Crystal & Symmetry & measured & Method & Remark & Mean atomic volume [Å^3/atom] \\
\hline
HfZrTaS6 & P312 & - & rVV10 & - & 21.7 \\
ZrAl$_2$Si & #139 & - & PET-OMat-S (machine-learned potential) & - & 16.8 \\
Ni$_2$AuSn$_2$ & #156 & - & GGA-PBEsol & - & 16.7 \\
Sc4TiO4Se4 & C2/m & - & SevenNet-0 (machine-learned potential) & - & 16.8 \\
9R-BaGeO$_3$ & - & - & DFT-LDA & - & 12.7 \\
VRu4Ge3 & I4/mmm & - & PET-OMat-S (machine-learned potential) & - & 13.9 \\
SrSiO3 & Pna21 & SrSiO3 (C2/c): volume 14.87 Å³/atom (293 K, diffraction) & rigid-ion Morse (force field) & - & 18.0 \\
SnPbO$_3$ & #148 & SnPbO3 (Fd-3m): volume 15.39 Å³/atom (diffraction) & rVV10 & doubtful: it relaxed to a cell whose proportions differ from the given one's by over 8% & 16.5 \\
SnGeS2Se2 & P1 & - & r2SCAN+D3(BJ) & - & 22.9 \\
FeCo$_3$Pt & #11 & - & EAM (force field) & - & 11.7 \\
LiFeHf2O6 & R3 & - & GGA-PBEsol & - & 11.3 \\
NaBeP & P4/nmm & - & PET-OMat-S (machine-learned potential) & - & 15.9 \\